Simulation summary

## InP in P42/mnm
QSGW results
theoretical energy band gap: 1.49 eV
expt.: InP (phase not stated): band gap 1.34 eV (ion-implanted)

## LiScAgGa in I-4m2
Hartree-Fock+SOC results
theoretical energy band gap: 2.32 eV

## Ti2SnO6 in Ima2
MS0 results
theoretical energy band gap: 3.92 eV

## gamma′-Ni3Al in Pm-3m
HISS results
theoretical energy band gap: 0.00 eV
expt.: band gap 0 eV (Cu3Au type, a metal, no gap)

## LuScBiTe in P1
vdW-DF-cx results
theoretical energy band gap: 0.00 eV

## Cd2Hg2ZnSe5 in R3m
rMS-RPBEl results
theoretical energy band gap: 0.00 eV

## PdSe2 in Pa-3, under biaxial strain of +2.25% in the (001) plane
OFR2 results
theoretical energy band gap: 0.00 eV
expt.: unstrained PdSe2 (layered pentagonal, Pbca): band gap 0.5 eV (optical transmission and reflection)

## Ca2InSbO6 in C2/m, under biaxial strain of +0.8% in the (100) plane
optPBE-vdW results
theoretical energy band gap: 1.86 eV
expt.: unstrained Ca2InSbO6 (P21/c): band gap 4.5 eV (powder, diffuse reflectance)

## Sc2InYN4 in R3m
DFT (r2SCAN) results
theoretical energy band gap: 1.13 eV

## Rb2GeF4Br2 in I4/mmm, under biaxial strain of +2.25% in the (100) plane
DFT (r2SCAN) results
theoretical energy band gap: 4.48 eV

## SrGe2Te3 in P-3m1
DFT (r2SCAN) results
theoretical energy band gap: 1.26 eV

## β-PbO2, under biaxial strain of +0.5% in the (110) plane
hybrid DFT (HSE06) results
theoretical energy band gap: 0.29 eV
expt.: unstrained PbO2 (β, P42/mnm): optical gap 1.7 eV

## CaLiPb in I4/mmm
WC results
theoretical energy band gap: 0.00 eV

## Y2H2TeSe3 in Pm
DD-PBE0 results
theoretical energy band gap: 2.16 eV

## Ba3SnO in Imma
HISS+SOC results
remark: doubtful: the k-points may have missed a band edge, or a crossing of bands
theoretical energy band gap: 0.44 eV

## K4HClBr2 in P2/m, under biaxial strain of +1.5% in the (001) plane
hybrid DFT (HSE06) results
theoretical energy band gap: 4.76 eV

## ZrPd2In in P63/mmc
DFT (r2SCAN) results
theoretical energy band gap: 0.00 eV
expt.: ZrPd2In (Heusler, Fm-3m): band gap 0 eV (a metal, no gap)

## LuAlTa2O8 in Imm2
WC results
theoretical energy band gap: 2.78 eV

## AgNCO in Cmcm, -1% biaxial strain in the (100) plane
M11-L results
theoretical energy band gap: 2.72 eV
expt.: unstrained AgNCO (Cmcm): optical gap 4.0 eV (optical)

## PbTe in P63/mmc, uniaxial [11-20] strain of +1.6%, laterally clamped
hybrid DFT (HSE06) results
theoretical energy band gap: 0.38 eV
expt.: unstrained PbTe (rock-salt, Fm-3m): band gap 0.3 eV

## TaZr2Te6 in P-3m1
r²SCAN+D3(BJ) results
theoretical energy band gap: 0.00 eV

## ZrMo2O8 in C2/m, +1.12% [100]/[010] shear strain
r²SCAN+rVV10 results
theoretical energy band gap: 3.31 eV

## BaZn2GaGe in I-4m2
hybrid DFT (HSE06) results
theoretical energy band gap: 0.00 eV

## Cr3Si-type Ti3Pt, under biaxial strain of +2% in the (111) plane
DFT (r2SCAN) results
theoretical energy band gap: 0.00 eV
expt.: unstrained Ti3Pt (A15, Pm-3n): band gap 0 eV (a metal, no gap)

## Ga2Al3P4As in Imm2, 4 GPa
RS-DDH results
theoretical energy band gap: 2.12 eV

## WV3Si3Ge in Pm
BEEF-vdW results
theoretical energy band gap: 0.00 eV

## BaSrBiSbO6 in Cm
DFT-LDA results
theoretical energy band gap: 1.96 eV

## CsIrTe2 in P63/mmc
DFT (PBEsol) results
theoretical energy band gap: 0.81 eV

## MnOsSi4 in P4/mmm
optB86b-vdW+SOC results
theoretical energy band gap: 0.00 eV

## Ba4AsSe2I in P2/m
DFT (r2SCAN) results
theoretical energy band gap: 0.63 eV

## Al3BN4 in P-43m
RS-DDH results
theoretical energy band gap: 5.15 eV

## Ti2InN in R-3m, at the lattice parameters of Hf2InN
DFT (PBEsol) results
theoretical energy band gap: 0.00 eV
expt.: unstrained Ti2InN (Cr2AlC type, P63/mmc): band gap 0 eV (a metal, no gap)